First-principles data

[PBE] TiSiO4 (space group C2), +1.5% biaxial strain in the (001) plane, other dimensions held: computed band gap Eg = 3.66 eV
[PET-OMat-S (machine-learned potential)] CdPbSTe (space group R3m): volume = 27.7 Å3/atom
[PBE] iron boride FeB₄ (space group Pnnm), at p = 7.5 GPa: computed band gap Eg = 0.00 eV; vs measured: FeB4 (Pnnm) at ambient pressure: band gap 0 eV (a metal, no gap)
[HSEsol] scandium bismuth aluminum oxide ScBi₂AlO₆ (space group P6̄m2): computed band gap Eg = 2.23 eV